DFT results

Within GGA-PBEsol, wurtzite AlP is found to have a lattice constant a of 3.864 Å and a lattice constant c of 6.334 Å.
zinc-blende CdS (F-43m) was studied in r2SCAN+D3(BJ), where its volume equals 25 Å³ per atom. Experiment gives CdS (F-43m) a volume of 24.81 Å³/atom (diffraction).
A neutral C monovacancy (V_C) (site 3 of 3) in rhombohedral C₅Hf₄Zr (R3̄m, no. 166) (30-atom cell, from the pure elements) was studied in PET-MAD-S 1.6 (machine-learned potential), where its formation energy equals 1.3 eV.
N replacing O (N_O) in tetragonal O₂Zr (P4₂/nmc, no. 137) (1 in 16) was studied in DFT-LDA, where its net spin moment of the cell equals 1 μB and its largest spin moment on one atom equals 0.671 μB.
Within GGA-PBE, Ge substituting for Al in AlGaMgO4 (R3m) (1 in 4) (remark: doubtful) is found to have a net spin moment of the cell of 0.124 μB and a largest spin moment on one atom of 0.038 μB.
Within HSEsol, the (100) surface of Zn5S4Te (I-4m2) (7.8 Å film) (remark: doubtful: the cells may differ in a second way, such as a distortion that only some of them made, so their differences needn't come from the stated change) is found to have an electron affinity of 3.3 eV.
the orthorhombic Al₂As₃Ga(010) surface (Imm2, no. 44) (18.3 Å film) was studied in HSE06@PBE, where its calculated smallest direct gap equals 2.225 eV.
L1₁-ordered CuPt was studied in GGA-PBE, where its formation energy equals -0.2 eV per atom.
A sheet of La3LuTe12 was studied in GGA-PBE (remark: doubtful: the cell and its end members may not have kept one structure), where its energy of mixing from LaTe3 and LuTe3 as such sheets equals 7.202 meV/atom.
Within SevenNet-0 (machine-learned potential), tetragonal CaO₆RuSrZr (I4̄, no. 82) (remark: doubtful: the cell and its end members may not have kept one structure) is found to have an energy of mixing from Sr2ZrRuO6 and Ca2ZrRuO6 in the I4/m structure of 1.636 meV/atom.
A neutral Nb monovacancy (V_Nb) in a sheet of NbS₄W (36-atom cell) was studied in r²SCAN (remark: doubtful), where its density of states within about 0.4 eV of the Fermi level equals 0.473 states/eV per atom.
PaSO (F-43m) was studied in r²SCAN, where its volume equals 18 Å³ per atom.
Within GGA-PBEsol, the monoclinic NbO₅Ta(010) surface (Cm, no. 8) (5.8 Å film) (remark: doubtful: it includes the strain energy of another functional's geometry) is found to have a surface energy of 0.8 J/m².
Within DFT-LDA, an atomically thin sheet of monoclinic HfSe₄Zr (C2/m, no. 12) (2 layers) is found to have an ionization energy of 5.7 eV.
Within GGA-PBE, the trigonal C₂Ge₅Si(112̄0) surface (P3m1, no. 156) (3.6 Å film) is found to have an ionization energy of 4.6 eV.
Within GGA-PBEsol, the rhombohedral Ga₄InSb₅(112̄0) surface (R3m, no. 160) (4.4 Å film) is found to have an ionization energy of 4.8 eV.
ScAlN2 (P3m1) was studied in BLYP, where its calculated widest gap near the Fermi level equals 3.250 eV and its calculated gap between filled and empty levels equals 3.250 eV.
Within HSE, a neutral Te monovacancy (V_Te) (next to 3 Sb) in a sheet of InSbSeTe₂ (35-atom cell) is found to have a calculated widest gap near the Fermi level of 0.495 eV and a calculated gap between filled and empty levels of 0.495 eV.
A neutral Nb-on-Y antisite defect (Nb_Y) in rhombohedral C₂NbY (R3̄m, no. 166) (28-atom cell, from the pure elements) was studied in GGA-PBEsol (remark: doubtful: it includes the strain energy of another functional's geometry), where its formation energy equals 0.1 eV.
A (101̄0)-oriented film of N₃Sc₂V (about 8 Å thick ({211} on the underlying cubic axes), with Lu for the outermost Sc) was studied in GGA-PBE, where its calculated band gap equals 0.0 eV.
Within PBE0@PBE, the trigonal Al₃GaN₄(112̄0) surface (P3m1, no. 156) (6.3 Å film) is found to have an ionization energy of 7.1 eV.
Within r2SCAN+D3(BJ), monoclinic Mo₂S₃Se₃W (Cm, no. 8) is found to have a calculated band gap of 1.1 eV.
cubic Fe₂PbRu (Fm3̄m, no. 225) was studied in GGA-PBEsol, where its magnetic moment equals 1.5 μB per atom.
Within revPBE, the (11-20) surface of Rb2PdC2 (P-3m1) (8.0 Å film) is found to have an electron affinity of 1.7 eV.